Simulation summary

monoclinic Nb3Ta7 in #12
functional: PBEsol
atomic volume: 17.6 Å³ per atom

TiCo4Al3 in P4/mmm, +2.4% biaxial strain in the (110) plane
functional: r²SCAN
atomic volume: 12.0 Å³ per atom

tetragonal MgPb2ZnTe4 in #82
functional: PET-OMat-S (machine-learned potential)
atomic volume: 39.6 Å³ per atom

rhombohedral La2PdCuO6 in #148, +1% equibiaxial strain in (0001)
functional: r²SCAN
atomic volume: 12.3 Å³ per atom

tetragonal Ca3PClBr2 in #123
functional: PBEsol
atomic volume: 27.1 Å³ per atom

trigonal Cd2Hg4Se3Te3 in #156
functional: PET-OMat-S (machine-learned potential)
atomic volume: 33.6 Å³ per atom

orthorhombic Pb2ZrSnO6 in #25, -1% equibiaxial strain in (001)
functional: r²SCAN
atomic volume: 14.0 Å³ per atom

rhombohedral Ge7Si4C3 in #160
functional: PET-OMat-S (machine-learned potential)
atomic volume: 17.5 Å³ per atom

trigonal Zr2SnS2Se4 in #156
functional: rev-vdW-DF2
atomic volume: 24.5 Å³ per atom

trigonal Fe9Al2In in #164
functional: HSE06
atomic volume: 13.6 Å³ per atom

rhombohedral Mg2PbHg4Se7 in #160, at 1 gigapascals
functional: PBEsol
atomic volume: 28.8 Å³ per atom

Mg4Sn3GeAs8 in P1
functional: HSE06
atomic volume: 26.8 Å³ per atom

monoclinic Nb3VCo2Si4 in #5
functional: PBEsol
atomic volume: 13.5 Å³ per atom

tetragonal VNbWRu3 in #99, +1.6% equibiaxial strain in (001)
functional: PET-MAD-S 1.6 (machine-learned potential)
atomic volume: 15.0 Å³ per atom

orthorhombic Ti5Cu6Al in #71
functional: PBEsol
atomic volume: 13.8 Å³ per atom

rhombohedral Mg7ZnO8 in #166
functional: r²SCAN
atomic volume: 9.3 Å³ per atom

cubic Zr3AlC in #221, -0.5% equibiaxial strain in (001)
functional: r²SCAN
atomic volume: 18.3 Å³ per atom

monoclinic Sr2Nb2O7 in #12
functional: PBEsol
atomic volume: 17.6 Å³ per atom
experiment: Sr2Nb2O7 (Cmc21): volume 13.58 Å³/atom (diffraction)

rhombohedral Ta5Mo2 in #166
functional: r²SCAN
atomic volume: 17.3 Å³ per atom

hexagonal TlGaSSe in #186
functional: PET-OMat-S+D3(BJ) (machine-learned potential)
atomic volume: 25.6 Å³ per atom

triclinic Li2HgSiSe3Te in #1, P1-type order, 67% pairs of dissimilar atoms
functional: PBEsol
atomic volume: 25.4 Å³ per atom

orthorhombic CoPt6Fe5 in #65, at 5 gigapascals
functional: PBEsol
atomic volume: 13.1 Å³ per atom

tetragonal Fe6Pt3PdNi2 in #123
functional: PBEsol
atomic volume: 12.6 Å³ per atom

Pt2Ni in Cmcm
functional: r²SCAN
atomic volume: 14.0 Å³ per atom

tetragonal PbZnS2 in #123
functional: PBEsol
atomic volume: 21.1 Å³ per atom

C10H8Cl2CuI2N2 in P-1
functional: rVV10
atomic volume: 13.4 Å³ per atom
experiment: volume 13.66 Å³/atom (120 K, diffraction)

Ag6AsPS8 in Pm
functional: PBEsol
atomic volume: 21.2 Å³ per atom

orthorhombic Ru3Ga2B2 in #65
functional: optB88-vdW
atomic volume: 11.8 Å³ per atom

monoclinic Sn3Ge7Si2 in #8
functional: r²SCAN
atomic volume: 25.1 Å³ per atom

tetragonal CuMo7 in #123
functional: PBEsol
atomic volume: 14.9 Å³ per atom

HfMoSi2C4 in P3m1
functional: HISS
atomic volume: 12.2 Å³ per atom

XA-type Fe2CoSi, +1% equibiaxial strain in (001)
functional: r²SCAN
atomic volume: 10.9 Å³ per atom